{"formula": "Sn2Pb3Ge5", "sg": "R3m", "xc": "PET-OMAD-S (machine-learned potential)", "bulk modulus K [GPa]": 44}
{"formula": "OsRu3P8", "sg": "C2/m", "xc": "HSEsol", "calculated lowest direct bandgap [eV]": 1.851}
{"formula": "ordered W0.5Mo0.5O3", "sg": "Amm2", "xc": "hybrid DFT (HSE06)", "calculated lowest direct bandgap [eV]": 2.589}
{"formula": "ordered SrZr0.5Hf0.5O3", "sg": "Pmm2", "xc": "SevenNet-l3i5 (machine-learned potential)", "bulk modulus K [GPa]": 144}
{"formula": "molybdenum(IV) telluride", "case": "sheet, both in-plane lattice constants changed by +0.5%", "xc": "Stillinger-Weber (force field)", "E_strained − E_unstrained [meV atom⁻¹]": 0.644, "average in-plane stress (tensile positive) [N/m]": 0.536}
{"formula": "HfSeS", "sg": "P-3m1", "case": "-1.5% biaxial strain in the (0001) plane", "xc": "r2SCAN+rVV10", "hole effective mass (harmonic mean over directions) [m_e]": 0.271, "E_strained − E_unstrained [meV atom⁻¹]": 5.624, "mean in-plane stress (negative in compression) [GPa]": -2.586}
{"formula": "Co3Si2", "sg": "P-6m2", "xc": "DFT-PBEsol", "ρ [g cm⁻³]": 6.734, "mean nearest-neighbour distance [Å]": 2.251, "unit cell dimension a [Å]": 3.752, "unit-cell edge length c [Å]": 4.713, "avg. NN distance at the Co site (11 neighbors) [Å]": 2.425}
{"formula": "In2AlAsSb2", "sg": "Imm2", "case": "under biaxial strain of -4.5% in the (001) plane, other dimensions fixed", "xc": "DFT (LDA)", "calculated lowest direct bandgap [eV]": 0.371}
{"formula": "MnCoNi6", "sg": "P4/mmm", "case": "ε_[001] = -1.5%, uniaxial", "xc": "DFT-PBE", "net magnetization [μB per atom]": 1.12}
{"formula": "yttrium orthotantalate", "sg": "P-4m2", "case": "pressure: 4 GPa", "xc": "DFT-PBEsol", "volume [Å3/atom]": 11.0, "expt.": "YTaO4 (P2/c) at ambient pressure: volume = 12.21 Å³/atom (diffraction)"}
{"formula": "NiCoPt2", "sg": "Cmmm", "case": "+1% biaxial strain in the (010) plane", "xc": "EAM (force field)", "volume [Å3/atom]": 12.8}
{"formula": "Hf2Ti3N5", "sg": "R-3m", "case": "-1% biaxial strain in the (0001) plane", "xc": "PET-OMat-S (machine-learned potential)", "volume [Å3/atom]": 10.3}